Calculated properties

1. LiZr2Zn3 [P4332]: DFT-r2SCAN magnetic moment 0.4 μ_B/atom
2. HfN2 [I4/mcm], (114) slab: DFT-r2SCAN surface energy 1.6 J/m2
3. In2CdSiP4 [I-4], Sn at the In position (Sn_In): derived from HSE06, and from the study of a defect (r²SCAN, against HSE06's band edges, with one trapped carrier's self-interaction removed) formation energy of the ionized donor at the CBM 1.05 eV
4. PbNdGe [Cmcm]: DFT-r2SCAN (remark: 4f levels left out) calculated Eg 0.0 eV
5. Ir9O [P2_1/m]: DFT-r2SCAN mean atomic volume 14 Å³/atom
6. CdHgSeS [R3m], (02-21) slab: r²SCAN+rVV10 surface energy 0.5 J/m2
7. FeSrO3 [P6_3/mmc]: r²SCAN+U magnetic moment 0.0 μ_B/atom [experimental value: FeSrO3 (Pm-3m): saturation moment per atom 0.7 μB (in a saturating field, 4 K, pulsed-field magnetization along [111])]
8. LiPr2Ni2 [Immm]: DFT-r2SCAN modulus of rigidity (G) 13 GPa, elastic modulus (E) 37 GPa
9. Al4ZrC4 [P-3m1]: DFT-HSE06 calculated Eg 0.4 eV
10. Be2ZnS3 [P3_1]: DFT-r2SCAN magnetic moment 0.0 μ_B/atom
11. AlOs2Re2W2V3 [I4/mmm]: DFT-r2SCAN modulus of rigidity (G) 146 GPa, elastic modulus (E) 376 GPa
12. double perovskite WMgBa2O6: DFT-HSE06 calculated min. direct gap 4.39 eV, calculated Eg^SOC 4.32 eV